DFT results

According to MACE-MPA-0 (machine-learned potential), SiO2 in Cc has a ΔHf of -2.98 eV per atom. Experiment gives it a formation enthalpy of -907.4 kJ/mol (298.15 K, assessed thermochemical data).
At the PBEsol level, the (100) surface of LuNi2B2C in I4/mmm (3.4 Å film) shows a WF of 4.32 eV.
According to PBE+D3(BJ), CdSiS3 in P3m1 (remark: without LO-TO splitting) has a highest phonon wavenumber at q = 0 (without LO–TO splitting) of 478 cm^-1.
According to LDA, Pt substituting for Co in CoCuSi2 in Pmc21 (12.5% Pt) has a N(E) within ~0.4 eV of EF of 0.317 states/eV per atom.
At the MACE-MPA-0 (machine-learned potential) level, Zn5MgO6(10-10) surface in P31m (14.8 Å film) shows a surface energy σ of 0.93 J/m².
According to HSE06@PBE, Ta2LiNaO6 in R3 has a calculated Eg of 5.17 eV.
According to SevenNet-0 (machine-learned potential), ordered ZrSi0.5Ge0.5 in Pmn21 has a cell volume per atom of 18.4 Å³/atom.
At the PBE level, a (110) slab of Ni3Pd (about 8 Å thick ({111} on the underlying cubic axes), with In for the outermost Pd) shows a total magnetic moment per atom of 0.40 μB per atom.
According to PBEsol, C substituting for N in Ti3Zn3N in Fd-3m (1 in 4) has a N(E) within ~0.4 eV of EF of 0.717 states/eV per atom.
At the rigid-ion Morse (force field) level, TiZrSrBaO6 in Pm (remark: doubtful) shows a bulk modulus B of 172 GPa.
At the LDA level, hafnium at the lithium position in Ga3Li in Pm-3m (1 in 8) shows a N(E) within ~0.4 eV of EF of 0.349 states/eV per atom.
According to PBE, oxygen at the nitrogen position (next to 3 Hf and 3 Zr) in Zr2Hf2CN3 in R-3m (16.7% O) has a cell length a of 3.251 angstrom, a lattice parameter c of 31.95 angstrom, a mean dopant–neighbour distance over the 6 closest atoms of 2.370 angstrom and a relative change in volume per atom of 0.264 %.